Simulation summary

When C3NCl (P21/m) is calculated with r2SCAN+D4, the atomic volume is 17.6 Å^3/atom.
We ran DFT (PBE) on α2-Ti3Al and found that its bulk modulus is 115 GPa. As measured, it has a bulk modulus of 113 GPa.